Simulation summary

crystal  symmetry  case  lab value  theory  cell volume per atom [Å3/atom]
TiP  Fm-3m  started as C2/m  -  MACE-MPA-0 (machine-learned potential)  15.0
GeSc₂Se₂Te₂  I4̄m2  at 1 GPa  -  MACE-MPA-0 (machine-learned potential)  26.2
cubic perovskite CsHgF₃  Pm3̄m  -1.2% biaxial strain in the (001) plane  unstrained CsHgF3 (Pm-3m): volume = 19.09 Å³/atom (diffraction)  GGA-PBE  20.4
cubic antiperovskite Ni₃GaN  -  -  -  DFT-LDA  10.1
La₂PbZrO₆  R3̄  -  -  GGA-PBE  16.8
SnGeSe₄  P3̄m1  +1.2% uniaxial strain along [0001]  -  DFT-LDA  23.1
Sc₂AlP₃  P6̄m2  -  -  DFT-LDA  17.4
Co₆ZrSnGe₅  P6̄m2  -  -  GGA-PBEsol  13.3
Th₃B₂C₃  P2/m  -  -  GGA-PBEsol  15.4
Ru₃IrO₈  C2/m  +1.5% biaxial strain in the (001) plane  -  BLYP  11.2
HfTa₃N₄  P6̄m2  -  -  GGA-PBEsol  10.6
ZrReS₂Te₂  P6̄m2  at 1 GPa  -  r2SCAN+rVV10  22.5
w-indium nitride  -  -  volume = 15.39 Å³/atom (diffraction)  r2SCAN+D3(BJ)  15.4
Pb3ZrTi2O9  Pm  -1.5% uniaxial strain along [010]  -  GGA-PBEsol  13.2
YCu₄Al₈  I4/mmm  +3% uniaxial strain along [110]  -  PET-OMAD-S (machine-learned potential)  15.1
InGaN₂  P3m1  -  -  DFT-LDA  13.1
NbW3S8  P-6m2  -1% uniaxial strain along [0001]  -  PBE+D3(BJ)  17.5
CdZnSSe  Pmm2  +3.6% uniaxial strain along [010]  -  GGA-PBEsol  23.7
Ru₄Co₃  R3  at 10 GPa  -  GGA-PBE  12.0
CsCl-type rubidium bromide  Pm3̄m  -  RbBr (Fm-3m): volume = 40.65 Å³/atom (diffraction)  PET-OMAD-S (machine-learned potential)  33.8
LaTe  P63/mmc  -  LaTe (Fm-3m): volume = 32.91 Å³/atom (diffraction)  GGA-PBE  34.8
Cs₂CaH₂Cl₂  P4/mmm  -  -  SevenNet-l3i5+D3(BJ) (machine-learned potential)  32.2
HfWC₂  R3̄m  -2% uniaxial strain along [1-100]  -  GGA-PBE  11.2
Pr₂Fe₃Ga₉  Cmcm  -  -  GGA-PBE  17.1